Computed values

## Na₇SbO₆ (No. 146)
HSE results
calculated smallest direct gap: 3.680 eV

## VMnIn (No. 107)
HSE results
elastic constant C13: 114.1 GPa
elastic constant C33: 230.9 GPa
elastic constant C44: 113.7 GPa
Poisson's ratio (Hill average): 0.250
longitudinal speed of sound in a polycrystal: 6.018 km/s
transverse speed of sound in a polycrystal: 3.475 km/s

## CsRbAu₂Te₂Se₄ (No. 5), +0.5% uniaxial deformation along [100]
GGA-PBEsol results
remark: doubtful: two programs disagree under PBEsol
calculated band gap: 0.55 eV

## Ba₃S₂Se (No. 164)
r²SCAN results
hole mass (harmonic mean over directions): 0.675 m_e

## FrTl₂NbSe₃S (No. 8)
r²SCAN results
volume: 34.6 Å³ per atom

## InZnF₃ (No. 221)
PET-MAD-S 1.6 (machine-learned potential) results
shear modulus (Hill average): 29.08 GPa
Young's modulus (Hill average): 78.37 GPa
elastic constant C11: 123.7 GPa
elastic constant C12: 66.71 GPa
elastic constant C44: 29.45 GPa
Poisson's ratio (Hill average): 0.348

## lead thiosilicate (No. 11)
SevenNet-l3i5 (machine-learned potential) results
remark: without LO-TO splitting
highest zone-center phonon: 511 cm⁻¹

## CaMgGa₃ (No. 119), at the lattice parameters of CaZnGa₃
GGA-PBEsol results
density of states within about 0.2 eV of the Fermi level: 0.233 states/eV per atom

## B₄N₂PAs (No. 160)
LDA results
remark: doubtful: it includes the strain energy of another functional's geometry
formation energy: -0.33 eV per atom

## CaAg2SiSeS3 (P1)
GGA-PBEsol results
remark: doubtful: the gap is so narrow that the bands may be inverted
electron effective mass: 0.24 electron masses

## BaAg₅ (No. 191)
LDA results
volume: 20.8 Å³ per atom
measured: volume 21.94 Å³/atom (diffraction)

## BaSrMgAs₂ (No. 36)
GGA-PBEsol results
remark: without LO-TO splitting
highest zone-center phonon: 271 cm⁻¹

## scandium sesquisulfide (No. 12), -1.5% uniaxial deformation along [010]
r²SCAN results
remark: without LO-TO splitting
highest zone-center phonon: 379 cm⁻¹

## Sc₂AgZn (No. 63)
r2SCAN+D3(BJ)-ATM results
density of states within about 0.2 eV of the Fermi level: 0.673 states/eV per atom

## Tl₂CdPbBr₆ (No. 146)
r²SCAN results
formation energy: -1.12 eV per atom

## TaNbMo₂ (No. 225)
rSCAN results
calculated band gap: 0.00 eV

## Rb₂Li₂ZnCdSe₄ (No. 21)
GW (G0W0@r2SCAN) results
calculated smallest direct gap: 3.213 eV

## Ta₂WMo (No. 225)
OFR2 results
formation energy: -0.14 eV per atom

## Ta₃C₂Si (No. 194)
vdW-DF2 results
calculated band gap: 0.00 eV

## TlBiF6 (R-3m)
HSE results
calculated smallest direct gap: 3.341 eV

## Hg₃Se₂Te (No. 44)
r²SCAN results
remark: without LO-TO splitting
highest zone-center phonon: 169 cm⁻¹

## In₂Au₄AsBi (No. 139)
GGA-PBEsol results
volume: 22.2 Å³ per atom

## MgMoN2 (P63/mmc), +1.6% uniaxial strain along [11-20], other dimensions held
DD-r2SCANH results
calculated smallest direct gap: 2.127 eV

## Be₂CdZn₂S₅ (No. 160), at the lattice parameters of Be₂CdZn₂Se₅
GGA-PBEsol results
calculated band gap: 1.69 eV